First-principles data

We ran GGA-PBEsol on a neutral Sb-site vacancy in ullmannite-type PdSbSe (24-atom simulation cell) and found that its density of states within about 0.4 eV of the Fermi level is 0.462 states/eV per atom. We ran HSE on a (100) film of Zr₄N₅ (around 11 angstroms thick, outermost nitrogen swapped out for phosphorus) and found that its computed band gap is 0.00 eV. We ran HISS on a (100)-oriented Nb₄W₅ surface (I4/mmm) (film thickness 19.2 Å) (remark: doubtful: it includes the strain energy of another functional's geometry) and found that its surface energy is 4.03 J/m2. We ran PET-OMAD-S (machine-learned potential) on ScZrTiNbC₄ (Imma) and found that its volume is 11.4 Å³/atom. We ran r²SCAN on Ge on the Al site (3-fold site) in YAl₃C₃ (P6₃/mmc) (on 1 of 24 sublattice sites) and found that its lattice constant a is 3.416 Å, its lattice constant c is 17.27 Å, its mean distance from the doped site to its 3 nearest neighbours is 1.960 Å and its change in volume per atom is -0.126 %. Measurements on bulk RuO2 (P42/mnm) find a band gap of 0 eV (a metal, no gap). We ran HSE on a (001) slab of ruthenia (RuO₂) (C2/m) (film thickness 10.8 Å) and found that its computed band gap is 0.00 eV. We ran PET-OMat-S (machine-learned potential) on SrCaAu4Al2 (C2/m) and found that its volume is 23.2 Å³/atom. We ran HSE on CaPd₁₂Sn₃ (P4/mmm) and found that its density of states within about 0.4 eV of the Fermi level is 0.304 states/eV per atom, its shear modulus (Hill average) is 54.98 GPa, its Young's modulus (Hill average) is 145.9 GPa, its elastic constant C11 is 195.7 GPa, its elastic constant C12 is 109.5 GPa and its elastic constant C13 is 115.8 GPa. When a neutral Au-site vacancy (next to 10 Au) in BaAu₁₁Zn (P-1) (26-atom simulation cell) is calculated with AM05, the density of states within about 0.4 eV of the Fermi level is 0.278 states/eV per atom. When KBaCoH₆ (F-43m) is calculated with HSE, the computed widest gap near the Fermi level is 4.293 eV and the computed gap between filled and empty levels is 4.293 eV. When Ca₄FeMn₂C₅ (C2/m) is calculated with r²SCAN, the net moment is 0.66 μB/atom. When ZrTaSe₂Te₂ (P-3m1) is calculated with rVV10, the density of states within about 0.4 eV of the Fermi level is 0.438 states/eV per atom, the shear modulus (Hill average) is 23.81 GPa, the Young's modulus (Hill average) is 58.58 GPa, the elastic constant C11 is 98.20 GPa, the elastic constant C12 is 22.47 GPa and the elastic constant C13 is 13.75 GPa.